First-principles data

1. Sr2WTiO6 (C2/m): HISS mean atomic volume 12.0 Å^3/atom
2. Fe$_2$CuAlC (P4/mmm): r²SCAN (remark: doubtful) mean atomic volume 11.1 Å^3/atom
3. Nb$_3$O$_5$ (P1): PBEsol mean atomic volume 11.8 Å^3/atom
4. KSnAs (P6$_3$mc), biaxially strained by -1% in the (10$\bar{1}$0) plane: SCAN mean atomic volume 31.0 Å^3/atom; vs experimental value: unstrained KSnAs (P63mc): volume 31.21 Å³/atom (diffraction)
5. CoGa2 (P4/mmm): r²SCAN mean atomic volume 14.6 Å^3/atom
6. Sc$_2$Ge$_3$S$_3$Te$_3$ (R3m): r²SCAN+rVV10 mean atomic volume 25.0 Å^3/atom
7. C6H3I2NSe3 (P-1): rVV10 mean atomic volume 18.0 Å^3/atom
8. Au$_8$Ge (I4/mmm): vdW-DF3-opt1 mean atomic volume 17.4 Å^3/atom
9. Ga$_5$SeS$_4$ (Immm): PBEsol mean atomic volume 17.9 Å^3/atom
10. Mg2CdH6 (Fm-3m): PBEsol mean atomic volume 9.1 Å^3/atom
11. Pb$_4$MnSe$_2$Te$_3$ (I4mm): PBEsol (remark: not the ground state) mean atomic volume 29.6 Å^3/atom
12. ScNi$_6$Bi (P4/mmm): r²SCAN mean atomic volume 13.0 Å^3/atom
13. K$_4$Na$_2$SbBi (P$\bar{6}$m2), -1.2% [1$\bar{1}$00] uniaxial strain: PET-MAD-S 1.6 (machine-learned potential) mean atomic volume 38.5 Å^3/atom
14. CoPd$_2$NiSi$_4$ (Pm), biaxially strained by -1% in the (001) plane: PBEsol mean atomic volume 12.9 Å^3/atom
15. 1T-VS$_2$: r²SCAN+D3(BJ) mean atomic volume 16.8 Å^3/atom
16. Ru$_3$Te$_4$ (R$\bar{3}$m): r²SCAN+rVV10 mean atomic volume 23.2 Å^3/atom